At the r2SCAN+rVV10 level, Sr$_2$MnI$_4$F$_2$ (space group P-4m2) shows a calculated direct gap E$_g$^dir of 2.98 eV.
According to DFT-HSE06, α-germanium monoselenide (space group Pnma) has a calculated direct gap E$_g$^dir of 1.42 eV. When it is measured, the smallest direct gap is 1.15 eV (single crystal, room-temperature absorption).
At the DFT-HSE06 level, LuCu3BeS4 (space group Cc) shows a calculated direct gap E$_g$^dir of 2.87 eV.
According to DFT-HSE06, potassium metaarsenate (KAsO$_3$) (space group Pbcn) has a calculated direct gap E$_g$^dir of 5.33 eV.
At the DFT-HSE06 level, AlB3O6 (space group C2) shows a calculated direct gap E$_g$^dir of 7.96 eV, a mass per unit volume of 2.43 g cm⁻³ and an energy relative to competing phases of 43 meV per atom.
According to DFT-HSE06, LiAuF$_2$ (space group P4$_2$/mcm) has a calculated direct gap E$_g$^dir of 2.31 eV.
According to r2SCAN+rVV10, HgCd3Te4 (space group P-43m) has a calculated direct gap E$_g$^dir of 0.71 eV. When Cd0.75Hg0.25Te (alloy, F-43m) is measured, the optical gap is 1.15 eV (film, electrodeposited as x = 0.72, annealed at 300 C with Hg loss, optical absorption).
According to DFT-HSE06, Ba$_2$ThS$_6$ (space group I4$_1$/amd) has a calculated direct gap E$_g$^dir of 1.97 eV. Experiment gives Ba2ThS6 (P42/nmc) a band gap of 2.46 eV (optical measurement).
At the r2SCAN+rVV10 level, MgNi$_6$O$_7$ (space group R-3) shows a calculated direct gap E$_g$^dir of 2.62 eV.
According to HSEsol, ordered Rb$_{0.5}$Na$_{0.5}$GaTe$_2$ (space group C222) has a calculated direct gap E$_g$^dir of 1.29 eV, a mass per unit volume of 4.98 g cm⁻³ and an energy relative to competing phases of 81 meV per atom.
At the DFT-r2SCAN level, LiBe5H11 (space group P21/c) shows a calculated direct gap E$_g$^dir of 4.52 eV.
According to DFT-HSE06, bismuth trioxide (Bi$_2$O$_3$) (space group P-3m1) has a calculated direct gap E$_g$^dir of 2.43 eV. When Bi2O3 (β, tetragonal, P-421c) is measured, the band gap is 2.58 eV.